{"compound": "6H-carborundum", "method": "HSE06@PBE", "calculated VBM–CBM gap [eV]": 2.94, "observed": "band gap 3.02 eV (6-layer polytype, an indirect gap, less the exciton's binding energy, at 4.2 K, by photoluminescence)"}
{"compound": "SiGeN2O", "space_group": "P2_1", "method": "GW (G₀W₀@PBE)", "calculated VBM–CBM gap [eV]": 5.95}
{"compound": "AlB7N8", "space_group": "Cmm2", "system": "-3% uniaxial deformation along [001]", "method": "LDA", "calculated VBM–CBM gap [eV]": 3.80}
{"compound": "Ga7BAs8", "space_group": "Pm", "method": "r2SCAN", "calculated VBM–CBM gap [eV]": 0.79}
{"compound": "LaBiAl2O6", "space_group": "I-42m", "method": "HSE06@PBE", "calculated VBM–CBM gap [eV]": 3.92}
{"compound": "Al6Ga2P7N", "space_group": "Cm", "system": "shear strain of +4.5% between the [001] and [010] directions", "method": "PBE+D3", "calculated VBM–CBM gap [eV]": 0.59}
{"compound": "InGa3As2Sb2", "space_group": "Amm2", "method": "PBE+SOC", "calculated VBM–CBM gap [eV]": 0.00}
{"compound": "Ga6N5P", "space_group": "Cm", "system": "+3% isotropic strain within the (001) plane", "method": "PBEsol", "calculated VBM–CBM gap [eV]": 0.00}